- Ru2B3 (P63/mmc): PET-MAD-S 1.6 (machine-learned potential) average volume per atom 9.4 Å^3/atom; vs experiment: volume = 9.36 Å³/atom (diffraction)
- zirconium tantalum niobium nitride (Zr₂Ta₃NbN₂) (P4mm), -0.8% equibiaxial strain in (001): DFT (PBEsol) average volume per atom 14.9 Å^3/atom
- tantalum platinum silicide (TaPtSi) (Pnma), -0.75% equibiaxial strain in (001): MACE-MPA-0 (machine-learned potential) average volume per atom 15.0 Å^3/atom
- rock-salt PbTe (Fm-3m): DFT (PBEsol) average volume per atom 33.4 Å^3/atom; vs experiment: volume = 33.60 Å³/atom (diffraction)
- VHf3S7Se (P3m1): rVV10 average volume per atom 22.0 Å^3/atom
- Pb5Sn2Se2Te5 (R3m): r2SCAN meta-GGA average volume per atom 32.5 Å^3/atom
- Cu-Au-Sn compound CuAuSn₈ (C222), +0.8% equibiaxial strain in (010): SevenNet-l3i5 (machine-learned potential) average volume per atom 25.6 Å^3/atom
- CdAsP (C2), external pressure of 0.5 GPa: r2SCAN meta-GGA average volume per atom 21.3 Å^3/atom
- rutile SnO2 (P42/mnm), -0.8% uniaxial strain along [110]: rigid-ion Morse (force field) average volume per atom 11.9 Å^3/atom; vs experiment: unstrained SnO2 (P42/mnm): volume = 11.91 Å³/atom (diffraction)
- rubidium potassium copper phosphide (RbK₂Cu₃P₂) (R3̄m), [112̄0] axis strained uniaxially by +0.75%: r²SCAN+rVV10 average volume per atom 23.1 Å^3/atom
- Ti2Co3Ag2 (R3m): DFT (PBEsol) average volume per atom 13.8 Å^3/atom
- Ti-Cr compound Ti₂Cr (I4/mmm): r2SCAN meta-GGA average volume per atom 15.1 Å^3/atom
- magnesium aluminum niobium carbide (MgAl₂Nb₆C₃) (Cm), Cm atomic arrangement with 67% mixed pairs: DFT (PBEsol) average volume per atom 14.7 Å^3/atom
- calcium cobalt nickel germanide (CaCoNiGe₂) (I4̄m2), -3% equibiaxial strain in (001): DFT-LDA average volume per atom 15.0 Å^3/atom
- Ti-W-Al compound TiWAl₁₀ (P312), +1.5% equibiaxial strain in (0001): r2SCAN meta-GGA (remark: doubtful) average volume per atom 15.9 Å^3/atom
- selenospinel Rh₂CuSe₄, -2.25% equibiaxial strain in (100): MACE-MPA-0 (machine-learned potential) average volume per atom 19.8 Å^3/atom
- cadmium gadolinium oxide (CdGd₃O) (R3̄m): DFT (PBEsol) average volume per atom 21.7 Å^3/atom
- Co-Mn compound CoMn (P3m1), +1.2% equibiaxial strain in (101̄0): CHGNet 0.3.0 (machine-learned potential) average volume per atom 10.7 Å^3/atom
- AlCu₂BSe₄ (Ama2): PET-OMat-S (machine-learned potential) average volume per atom 19.8 Å^3/atom
- W2Ru3IrCo2 (Pmm2): r2SCAN meta-GGA average volume per atom 13.3 Å^3/atom
- Sr₂GeO₄ (strontium orthogermanate) (Ama2): rigid-ion Morse (force field) average volume per atom 16.2 Å^3/atom
- Rb2Cu2STe (Amm2), +1.5% uniaxial strain along [010]: r2SCAN meta-GGA average volume per atom 34.7 Å^3/atom
- SnZnAg₂S₂Te₂ (Ama2): DFT (PBEsol) average volume per atom 26.5 Å^3/atom
- Si₃Ge₅O₁₆ (P1): SevenNet-0 (machine-learned potential) average volume per atom 13.1 Å^3/atom
- CdAg₂GeS₃Te (Cm): r2SCAN meta-GGA average volume per atom 24.9 Å^3/atom
- Hf-Zn compound HfZn (P4/nmm): SevenNet-l3i5 (machine-learned potential) (remark: doubtful: it relaxed to a cell whose proportions differ from the given one's by over 8%) average volume per atom 18.5 Å^3/atom
- molybdenum rhenium sulfide (MoReS₄) (P2₁/m), external pressure of 8 GPa: rev-vdW-DF2 average volume per atom 16.2 Å^3/atom
- BiPOS2 (P4/nmm): r²SCAN+D3(BJ) average volume per atom 18.0 Å^3/atom
- CH3GeNO (Pnma), at 4 GPa: PET-OMat-S+D3(BJ) (machine-learned potential) average volume per atom 10.3 Å^3/atom
- Zr-Ru-In compound Zr₅Ru₄In (P4/mmm), [100] axis strained uniaxially by +2.4%: PET-OMAD-S (machine-learned potential) average volume per atom 18.1 Å^3/atom
- KSeO4 (P-1): MACE-MPA-0+D3(BJ) (machine-learned potential) average volume per atom 17.2 Å^3/atom
- L12 Pd₃V, +0.5% equibiaxial strain in (001): MEAM (force field) average volume per atom 14.5 Å^3/atom; vs experiment: unstrained Pd3V (I4/mmm): volume = 14.34 Å³/atom (diffraction)